First-principles data

Compound	Symmetry	System	Functional	Remark	Result	experiment
RbScO2 (rubidium scandium oxide)	P6_3/mmc	at a pressure of 6 GPa	TPSSh	-	calculated smallest direct gap 5.040 eV	-
VGaF6	R-3	+2.25% biaxial strain in the (0001) plane, other dimensions held	r²SCAN	without LO-TO splitting	highest zone-center phonon frequency 652 cm-1	-
intermetallic PdInAu2Sn2	R3m	-	HSEsol	-	calculated band gap 0.00 eV	-
NaScAg2Cl6 (sodium scandium silver chloride)	R3	+1.5% equibiaxial strain in (0001)	DD-RSH-CAM	-	calculated band gap 6.31 eV	-
intermetallic YbHgSn	P6_3mc	+1% equibiaxial strain in (0001)	HSE	-	energy relative to the unstrained cell 2.100 meV/atom; mean in-plane stress, positive in tension 1.220 GPa	-
intermetallic Sc2Ga	I4/mmm	-	PBEsol+SOC	-	density of states within about 0.2 eV of the Fermi level 1.000 states/eV per atom; mean Fermi velocity 2.421 10⁵ m/s	-
La2CoGe (lanthanum cobalt germanide)	R3m	-	r²SCAN	-	lowest optical phonon at the zone centre (negative if imaginary) 76.81 cm⁻¹	-
Ba2HgO2Br2	C2/m	+2.4% uniaxial strain parallel to [001]	r2SCAN+D4	-	volume 26.6 Å³/atom	-
AuAg	P4/nmm	-	r²SCAN	-	lattice constant a 2.893 Å; lattice constant c 8.310 Å; density 14.56 g/cm³; mean distance to the nearest neighbour 2.893 Å	-
intermetallic La3Al	I4/mmm	-	GGA-PBEsol	doubtful	resistivity from phonons at 300 K (in the basal plane) 87.74 μΩ cm; resistivity from phonons at 300 K (along c) 105.5 μΩ cm; electron-phonon coupling constant λ 1.757; electrons' mean free path at 300 K 1.314 nm	La0.75Al0.25 (alloy, amorphous): electron–phonon coupling constant = 0.96 (from thermopower enhancement, melt-spun)
Sc3N2S	Immm	-	HSE	-	volume 13.3 Å³/atom	-
NaBaSeF	P4/nmm	cell parameters taken from NaBaTeF	GGA-PBEsol	-	calculated band gap 2.25 eV	-
ZrMoN (zirconium molybdenum nitride)	Pmn2_1	-	r2SCAN+SOC	-	density of states within about 0.2 eV of the Fermi level 0.531 states/eV per atom	-
intermetallic Rh2ZnAl	Fm-3m	-	HISS	-	calculated band gap 0.00 eV	-
CuF2 (copper fluoride)	Cmce	-	vdW-DF2	-	net magnetic moment 0.33 μB/atom	-
CuAl2-type Ta2Ni	-	+1% equibiaxial strain in (100)	EAM (force field)	-	volume 15.5 Å³/atom	unstrained Ta2Ni (I4/mcm): volume = 15.69 Å³/atom (diffraction)
Pd3Au	I4/mmm	at 2 GPa	EAM (force field)	without LO-TO splitting	highest zone-center phonon frequency 195 cm-1	-
intermetallic TiTaNb2	Pmmm	-	HSE	without LO-TO splitting	highest zone-center phonon frequency 226 cm-1	-
ordered Mg0.4Cd0.6Se0.2Te0.8	R3m	-	GGA-PBEsol	-	formation energy -0.59 eV/atom	-
intermetallic Au2PtIn	I4/mmm	-	GGA-PBEsol	-	density of states within about 0.2 eV of the Fermi level 0.364 states/eV per atom; mean Fermi velocity 9.157 10⁵ m/s; shear modulus (Hill average) 26.06 GPa; Young's modulus (Hill average) 74.28 GPa; elastic constant C11 201.1 GPa; elastic constant C12 178.5 GPa	-
ordered Zn2PI0.5Br0.5	I-4	-	PET-OMAD-S (machine-learned potential)	-	elastic constant C44 23.08 GPa; Poisson's ratio (Hill average) 0.321; longitudinal speed of sound in a polycrystal 3.830 km/s; transverse speed of sound in a polycrystal 1.969 km/s; elastic Debye temperature 227.7 K	-
intermetallic LaNiAl2	Cmcm	-	PET-OMat-S (machine-learned potential)	without LO-TO splitting	highest zone-center phonon frequency 344 cm-1	-
CdPbSe2	P4/mmm	-	HSEsol	-	density of states within about 0.4 eV of the Fermi level 0.115 states/eV per atom; highest zone-centre vibration of the computed cell 125.2 cm⁻¹; energy of mixing from PbSe and CdSe in the Fm-3m structure 65.62 meV/atom	-
intermetallic W2CoIr3	R-3m	-	r²SCAN	not the ground state; doubtful	volume 14.5 Å³/atom	-